| compound | space group | system | theory | result | experimental value |
|---|---|---|---|---|---|
| Zr2Be2Tl | Cmmm | - | DFT-r2SCAN | resistivity times mean free path along worst axis 28.6 ×10⁻¹⁶ Ω m² | - |
| Ca3Hf3WN8 | R-3m | - | DFT-r2SCAN | mean Bader charge (Ca) 1.47 e; mean Bader charge (Hf) 2.40 e; mean Bader charge (W) 2.58 e; mean Bader charge (N) -1.77 e | - |
| W2As3 | C2/m | - | DFT-r2SCAN | interband ε2 (0.5 eV) 30; interband ε2 (0.75 eV) 34; interband ε2 (1 eV) 28; interband ε2 (1.25 eV) 19; interband ε2 (1.5 eV) 18; interband ε2 (2 eV) 14 | - |
| VFePt3 | C2/c | - | DFT-r2SCAN | states at the Fermi level per eV per atom of its element (V 3d) 1.20; states at the Fermi level per eV per atom of its element (Fe 3d) 0.81; states at the Fermi level per eV per atom of its element (Pt 5d) 0.36 | - |
| Ti2PtAgAl2 | P-6m2 | - | DFT-r2SCAN | width of hyperbolic range 0.00 eV; mean interband ε2 from 800 to 2500 nm 29 | - |
| MgHfZn17 | R3m | - | DFT-r2SCAN | wavelength (dip in reflectance) 660 nm; reflectance (dip in reflectance) 63 % | - |
| LiCaGa4 | P-6m2 | - | DFT-r2SCAN | formation energy -0.45 eV per atom | - |
| CrSBr | Pmmn | - | DFT-HSE06 | calculated least direct gap 1.78 eV | optical gap = 1.34 eV (295 K, exciton resonance from polarised reflectance) |
| TaNbP | Pnma | - | DFT-r2SCAN | nearest neighbours (Ta–P) 2.49 Å; nearest neighbours (Nb–P) 2.61 Å | - |
| Cu2AsS4 | I-42m | - | DFT-r2SCAN | quadrupole coupling size (As) 5.67 MHz; highest NQR line (As) 2.83 MHz; field gradient Vzz (S) 19.2 ×10²¹ V/m²; field gradient's asymmetry (S) 0.31; quadrupole coupling size (S) 32.2 MHz; highest NQR line (S) 16.4 MHz | - |
| Ca5Pt2 | C2/c | - | DFT-r2SCAN | volume 29.0 Å³ per atom | - |
| KIrF5 | C2/c | - | DFT-r2SCAN | net magnetic moment 0.00 μB per atom | - |
| Mg2IrSi | P63/mmc | - | DFT-r2SCAN | mean Bader charge (Mg) 1.56 e; mean Bader charge (Ir) -3.45 e; mean Bader charge (Si) 0.32 e | - |
| Na4Sn4(C2O4)3F6 | P-1 | - | DFT-r2SCAN | gap slope with pressure -264 meV/GPa; calculated gap slope with log volume 4.77 eV; calculated least direct gap slope with log volume 5.28 eV; hydrostatic bulk modulus 18.1 GPa | - |
| Ba3Sn9Bi2 | Immm | 119Sn Mössbauer spectrum | DFT-r2SCAN | mean isomer shift against CaSnO3 or SnO2 2.58 mm/s | - |
| Li3Mg5GeBi3 | R3m | - | r2SCAN shifted to the HSE06 gap + SOC | refractive index at long wavelengths 3.40; electronic permittivity 11.5; refractive index at 589 nm 4.16; birefringence at long wavelengths 0.008; birefringence at 589 nm 0.101; onset of direct absorption at 1 per μm 0.93 eV | - |